{"formula": "PtNiAgO4", "sg": "Imma", "case": "V_Ni⁰ center, 28-atom cell", "xc": "r²SCAN", "remark": "doubtful", "density of states within about 0.4 eV of the Fermi level [states/eV per atom]": 0.388, "spin polarisation near the Fermi level [%]": -28.54, "net spin moment of the cell [μB]": 3.874, "largest spin moment on one atom [μB]": 1.078}
{"formula": "Al4Ti8CN3", "sg": "P-3m1", "xc": "DFT-LDA", "density of states within about 0.4 eV of the Fermi level [states/eV per atom]": 0.440}
{"formula": "Cu4AgF8", "sg": "C2/m", "case": "V_Cu⁰ center (site 2 of 2), 26-atom cell", "xc": "BEEF-vdW", "remark": "doubtful: the average over energy may be far from the value at the Fermi level itself, and can even change the other way", "density of states within about 0.4 eV of the Fermi level [states/eV per atom]": 0.430, "spin polarisation near the Fermi level [%]": -60.13}
{"formula": "Nb2VCN2", "sg": "P3m1", "xc": "r²SCAN+SOC", "density of states within about 0.4 eV of the Fermi level [states/eV per atom]": 0.416}
{"formula": "Pt3S2Se2Te2", "sg": "C2/m", "case": "Pt_i⁰ center, 27-atom cell", "xc": "r²SCAN+rVV10", "density of states within about 0.4 eV of the Fermi level [states/eV per atom]": 0.262}
{"formula": "TiTa4C5", "sg": "R-3m", "case": "P_C center (site 2 of 3), 1 in 20", "xc": "GGA-PBEsol", "density of states within about 0.4 eV of the Fermi level [states/eV per atom]": 0.299}
{"formula": "Ni3MgB", "sg": "Pm-3m", "case": "Ni_Mg⁰ center, 35-atom cell", "xc": "r²SCAN+rVV10", "remark": "doubtful: the average over energy may be far from the value at the Fermi level itself, and can even change the other way", "density of states within about 0.4 eV of the Fermi level [states/eV per atom]": 0.627}
{"formula": "In2Pt4YCa", "sg": "P-6m2", "case": "Ca_i⁰ center, 32-atom cell", "xc": "HSE", "density of states within about 0.4 eV of the Fermi level [states/eV per atom]": 0.374}
{"formula": "TaNiAgAl", "sg": "F-43m", "case": "Mn substituting for Ni, 1 in 8", "xc": "MS2", "density of states within about 0.4 eV of the Fermi level [states/eV per atom]": 0.453, "spin polarisation near the Fermi level [%]": -1.11, "net spin moment of the cell [μB]": 1.072, "largest spin moment on one atom [μB]": 1.237}
{"formula": "Ga2In2PdSr", "sg": "Cmc21", "xc": "r²SCAN", "density of states within about 0.4 eV of the Fermi level [states/eV per atom]": 0.366, "shear modulus (Hill average) [GPa]": 26.44, "Young's modulus (Hill average) [GPa]": 68.70, "energy of mixing from SrPdIn4 and SrPdGa4 in the Cmcm structure [meV/atom]": 36.13, "Poisson's ratio (Hill average)": 0.299, "longitudinal speed of sound in a polycrystal [km/s]": 3.640}
{"formula": "trirutile V2WO6", "xc": "HSE", "density of states within about 0.4 eV of the Fermi level [states/eV per atom]": 0.001, "largest spin moment on one atom [μB]": 1.628, "measured": "ordered moment 0.9 μB (for V, neutron powder diffraction)"}
{"formula": "TaNbCr2B4", "sg": "Cm", "xc": "TASK", "density of states within about 0.4 eV of the Fermi level [states/eV per atom]": 0.460}